How well do first-principles methods describe CaGaGe (P63/mmc)?

Lattice constant a
- calculated, PBEsol: 4.221 Å
- expt.: 4.225 Å (diffraction)

Lattice constant c
- calculated, PBEsol: 16.86 Å
- expt.: 17.315 Å (diffraction)

Volume
- calculated, PBEsol: 21.48 Å³/atom
- calculated, rev-vdW-DF2: 22.09 Å³/atom
- calculated, SevenNet-l3i5 (machine-learned potential): 22.75 Å³/atom
- calculated, r2SCAN+rVV10: 21.78 Å³/atom
- calculated, r²SCAN: 22.13 Å³/atom
- expt.: 22.31 Å³/atom (diffraction)